## hexagonal CaAuGe (space group P-6m2, No. 187)
r²SCAN results
density of states within about 0.2 eV of the Fermi level: 0.299 states/eV per atom
mean Fermi velocity: 7.377 10⁵ m/s

## triclinic Zn3As2O8 (space group P-1, No. 2)
MACE-MPA-0 (machine-learned potential) results
volume: 12.9 Å³ per atom
observed: Zn3As2O8 (P21/c): volume = 13.25 Å³/atom (diffraction)

## rhombohedral MgCN2 (space group R-3m, No. 166)
DD-r2SCANH results
calculated smallest direct gap: 7.341 eV

## hexagonal Ti2Cu2InGa (space group P-6m2, No. 187)
GGA-PBEsol results
elastic constant C33: 181.7 GPa
elastic constant C44: 65.65 GPa
Drude plasma energy (mean over directions): 4.052 eV
Drude plasma energy (in the basal plane): 2.580 eV
Drude plasma energy (along c): 5.995 eV
resistivity times mean free path, ρλ (mean over directions): 9.943 10⁻¹⁶ Ω m²